Formula & Symmetry & Case & Method & Remark & Calculated minimum direct band gap [eV] & experiment \\
\hline
Ge1 O4 Zr1 & P2$_1$, no. 4 & - & GW (G0W0 from PBE) & - & 5.017 & - \\
Ga4 In4 S1 Se7 & P3m1, no. 156 & biaxially strained by -0.75% in the (0001) plane & HSE06@PBE & - & 1.346 & - \\
YLaAl$_2$O$_6$ & R3 & on the lattice of YLuAl2O6 & LAK & - & 5.290 & - \\
Ag$_2$LiScCl$_6$ (silver lithium scandium chloride) & Fm$\bar{3}$m, no. 225 & - & DFT (PBE) & - & 1.712 & - \\
C5 Si4 Sn1 & R3m, no. 160 & under +1.5% shear between [1$\bar{1}$00] and [0001] & revPBE+D3(BJ) & - & 2.640 & - \\
As1 B2 Sb1 & P3m1, no. 156 & biaxially strained by -0.8% in the (0001) plane & GW (G0W0 from PBEsol) & - & 1.831 & - \\
Ge1 O4 Si1 & I$\bar{4}$, no. 82 & uniaxially strained by -3% along [100], zero transverse strain & PBE0@PBE & - & 7.412 & - \\
BaSrTi$_2$O$_6$ (barium strontium titanium oxide) & Fm$\bar{3}$m, no. 225 & uniaxial strain ε = +0.5% along [110] & GLLB-SC & - & 3.781 & BaSrTi2O6 (alloy, Pm-3m): smallest direct gap = 3.96 eV (film, optical transmittance) \\
CdHgTe$_2$ (cadmium mercury telluride) & P3m1, no. 156 & under 4 GPa pressure & HSE06 hybrid DFT & - & 0.676 & - \\
CuAu-ordered AlGaAs$_2$ & - & - & PBEsol+D3(BJ)+SOC & - & 1.110 & - \\
Ga4 S1 Se1 Te2 & - & two-dimensional (2D) nanosheet & HSE06@PBE & - & 2.242 & - \\
alpha-quartz GeO2 & P3221 & +1.2% biaxial strain in the (0001) plane & WC & - & 3.252 & unstrained GeO2 (hexagonal, quartz type, P3121): band gap = 6.6 eV \\
Sr$_2$TiSnO$_6$ (strontium titanium tin oxide) & I4/m, no. 87 & uniaxial strain ε = -0.8% along [001] & DFT (PBEsol) & - & 3.086 & - \\
B6 P1 & R$\bar{3}$m, no. 166 & biaxially strained by +1% in the (10$\bar{1}$0) plane & revPBE+D3(BJ) & - & 2.558 & - \\
In$_3$GaAl$_2$N$_6$ (indium gallium aluminum nitride) & P3m1, no. 156 & +2.4% (11$\bar{2}$0) biaxial strain, out-of-plane dimension fixed & HSE06@PBE & - & 1.349 & - \\
CsRbCl8 & Pc & +0.75% biaxial strain in the (100) plane & DFT (PBE) & - & 2.481 & - \\
Mg$_5$ZnO$_6$ (magnesium zinc oxide) & Cmmm, no. 65 & - & r2SCANh & - & 5.570 & - \\
Li2TaNbO6 & R3 & - & DFT (PBEsol) & - & 3.524 & - \\
half-Heusler HfNiSn & - & - & WC & - & 1.091 & - \\
Ge1 N8 Si5 & Cc, no. 9 & biaxially strained by +1% in the (001) plane & HSE06@PBE & - & 5.658 & - \\
3R-MoSSe & R3m, no. 160 & under 1 GPa pressure & PBE+D3(BJ) & - & 1.676 & - \\
Mo2 S3 Se1 & - & two-dimensional (2D) nanosheet, strained -1.2% along both in-plane axes & DFT-LDA & - & 1.707 & - \\
O3-NaCoO$_2$ & - & under 15 GPa pressure & SCAN & - & 2.465 & - \\
Hf1 Mg1 O7 Si2 & C2, no. 5 & biaxially strained by -2.4% in the (010) plane & HSE06@PBE & - & 6.496 & - \\
GaAl3O6 & R3 & +1.5% biaxial strain in the (0001) plane & HSE06@PBE & - & 6.652 & GaAl3O6 (alloy, R-3c): band gap = 7.88 eV (film, XPS energy-loss onset) \\
Cs2Zn2Cl3Br3 & P-6m2 & +2.4% biaxial strain in the (10-10) plane & DFT (PBE) & - & 3.373 & - \\
O4 Si1 Sn1 & Cmmm, no. 65 & - & HSE06@PBE & - & 3.664 & - \\
ScCu$_2$GaO$_4$ (scandium copper gallium oxide) & P$\bar{3}$m1, no. 164 & +3% (0001) biaxial strain, out-of-plane dimension fixed & DFT (PBE) & - & 1.009 & - \\
O4 Si1 Zr1 & P321, no. 150 & - & r2SCAN meta-GGA & - & 5.155 & - \\
B1 F2 O3 Rb1 Zn2 & R32, no. 155 & - & DFT (PBE) & - & 3.863 & - \\
thortveitite (Sc2Si2O7) & C2/m & -1% biaxial strain in the (001) plane & DFT (PBEsol) & - & 4.574 & - \\
intermetallic Mg$_2$Pb & Fm$\bar{3}$m, no. 225 & - & HSE06 hybrid DFT & doubtful: the gap is so narrow that the bands may be crossed or inverted & 0.625 & - \\